Compound & Symmetry & System & Functional & Result \\
\hline
LuHf5 & P-62m & - & r²SCAN & net moment 0.00 μB per atom \\
CaLa$_{3}$V$_{4}$O$_{12}$ & No. 111 & - & r²SCAN & energy of formation -3.22 eV per atom \\
Lu$_{3}$FeO$_{6}$ & No. 38 & - & HSE & calculated band gap 3.75 eV \\
BaCo$_{2}$(PO$_{4}$)$_{2}$ & No. 148 & - & a Pourbaix diagram (r2SCAN+U, with tabulated energies of ions and oxides) & largest share of its atoms other than O and H that dissolve or leave as gas at pH 0 from 1.23 to 1.8 V 100 %; volume of the solids with oxygen that it turns into where it is least stable at pH 0 from 1.23 to 1.8 V, over its own 0.0; largest driving force to decompose in water at pH 0 from 1.23 to 1.8 V 0.19 eV per atom \\
K$_{2}$CoF$_{5}$ & No. 123 & - & r2SCAN+U & volume 16.8 Å³ per atom \\
ZrPS & No. 129 & spin polarisation off & r²SCAN & volume 17.0 Å³ per atom \\
Ti$_{2}$VC$_{2}$ & No. 15 & - & r²SCAN & net moment 0.00 μB per atom \\
CsICl$_{4}$ & No. 140 & - & r2SCAN+rVV10 & energy of formation -1.07 eV per atom \\
Mn$_{2}$BeB$_{5}$ & No. 8 & - & r²SCAN & volume 7.7 Å³ per atom \\
YNi$_{4}$Pd & No. 216 & - & r²SCAN & volume 13.6 Å³ per atom \\
ScMnCo$_{4}$ & No. 186 & - & r²SCAN & net moment 1.69 μB per atom \\
Be$_{2}$PF & No. 166 & - & r²SCAN & calculated band gap 2.45 eV \\